Calculated properties

| compound | symmetry | case | functional | remark | result | experimental value |
|---|---|---|---|---|---|---|
| monoclinic Hg₂Zn₃S₂Se₃ | Cm, no. 8 | neutral selenium vacancy (V_Se) (next to 1 Hg and 3 Zn), 30-atom simulation cell | DFT (PBEsol) | - | theoretical widest gap near the Fermi level 0.244 eV; theoretical gap between filled and empty levels 0.244 eV | - |
| rhombohedral RbYS₂ | R3̄m, no. 166 | (112̄0)-oriented surface, 4.1 Å thick film | r2SCAN meta-GGA | - | surface energy 0.51 J/m² | - |
| cubic WGe | P2₁3, no. 198 | phosphorus on the germanium site (P_Ge), P doping level: 25% | r2SCAN meta-GGA | - | density of states within about 0.4 eV of the Fermi level 0.541 states/eV per atom | - |
| CsSrI3 | P1 | - | DFT (PBE) | - | mean electron mass 0.34 electron masses | - |
| Mo2S2SeTe | P3m1 | As substituting for Se, 1 in 4 | PBE+D3(BJ) | - | theoretical gap between filled and empty levels 0.000 eV | - |
| InAl2N3 | Cm | - | DFT-LDA | - | lattice constant a 11.90 Å; lattice constant b 3.210 Å; lattice constant c 7.612 Å | - |
| C54 TiSi₂ | Fddd, no. 70 | at a (001) biaxial strain of +1% | DFT (PBE) | - | lattice constant a 4.854 Å; lattice constant b 8.350 Å; lattice constant c 8.543 Å | TiSi2 (Fddd): a = 4.8, b = 8.27, c = 8.55 Å (quoted from Rosenkranz and Frommeyer, on the paper's own axes) |
| orthorhombic FeCoB | Ima2, no. 46 | (010)-oriented surface, 10.0 Å thick film | DFT (PBEsol) | - | theoretical band gap 0.00 eV | - |
| tetragonal Ti₂AuCuSi₄ | P4̄m2, no. 115 | hafnium on the titanium site (Hf_Ti), 1/8 substitution | DFT (PBEsol) | - | substitution energy -0.01 eV | - |
| trigonal AuCuSb₂ | P3̄m1, no. 164 | (101̄0)-oriented surface, 14.8 Å thick film | PBEsol+D3 | doubtful: it includes the strain energy of another functional's geometry | surface energy 1.04 J/m² | - |
| Sb₂SeTe₂ | - | neutral selenium vacancy (V_Se) in a sheet, 35-atom cell, chemical potentials of the pure elements | DFT (PBEsol) | - | defect formation energy 1.43 eV | - |
| rhombohedral ScAl₂InO₆ | R3, no. 146 | - | DFT (PBE) | doubtful: it includes the strain energy of another functional's geometry | energy of formation -2.69 eV per atom | - |
| trigonal Mg₃SSe₂ | P3m1, no. 156 | antimony on the sulfur site (Sb_S), 1/4 substitution | HSE06+D3(BJ) | - | theoretical widest gap near the Fermi level 1.753 eV; theoretical gap between filled and empty levels 0.000 eV; net spin moment of the cell 1 μB; largest spin moment on one atom 0.342 μB | - |
| monoclinic Sb₄SeS₃Te₂ | Pm, no. 6 | - | PBE+D3(BJ) | - | highest zone-centre vibration of the computed cell 249.6 cm⁻¹; energy of mixing from Sb2Se2Te and Sb2S2Te in the R-3m structure -0.540 meV/atom | - |
| PbSe | - | film with its surfaces parallel to the (110) planes, about 13 Å thick, with germanium in place of the outermost lead | rev-vdW-DF2 | - | mean distance to the nearest neighbour 2.824 Å; height between the outermost atoms 10.69 Å; distance from a replaced site to the nearest atom of the rest of the film 2.690 Å | - |
| monoclinic Si₂GeN₄ | P2₁/m, no. 11 | (010)-oriented surface, 5.9 Å thick film | DFT-LDA | - | electron affinity 4.70 eV | - |
| trigonal PbSbAsO₆ | P312, no. 149 | (112̄0)-oriented surface, 10.4 Å thick film | r2SCAN meta-GGA | - | ionization potential 7.55 eV | - |
| wurtzite BeO | P6₃mc, no. 186 | (101̄0)-oriented surface, 4.7 Å thick film | HSE06@PBE | - | electron affinity 1.19 eV | BeO (P63mc): electron affinity 1.5 eV |
| orthorhombic Hf₂GaSi | Pmn2₁, no. 31 | (100)-oriented surface, 7.4 Å thick film | DFT (PBEsol) | - | density of states within about 0.2 eV of the Fermi level 0.603 states/eV per atom | - |
| monoclinic Cd₆TeSSe₄ | Cm, no. 8 | - | r2SCAN meta-GGA | - | density 5.430 g/cm³; mean distance to the nearest neighbour 2.634 Å; lattice constant a 22.63 Å; lattice constant b 4.365 Å; lattice constant c 7.121 Å; β of the conventional cell 90.01 ° | - |
| 2H-WSSe | - | two-dimensional structure, 3-layer stack | PBE+D3(BJ) | doubtful | ionization potential 3.67 eV | - |
| ZrPt | - | film with its surfaces parallel to the (001) planes, ≈8-Å-thick layer | DFT (PBEsol) | - | work function 4.16 eV | - |
| SrMg2Bi2 | P-3m1 | (11-20) surface, 9.6 Å film | HSE06 hybrid DFT | - | theoretical smallest direct gap 1.173 eV | - |
| tetragonal Ni₃Fe | I4/mmm, no. 139 | - | LDA (VWN) | - | density of states within about 0.4 eV of the Fermi level 1.061 states/eV per atom; spin polarisation near the Fermi level -51.84 %; largest spin moment on one atom 2.761 μB | Ni3Fe (Pm-3m): ordered moment 2.97 μB (for Fe, neutron diffraction) |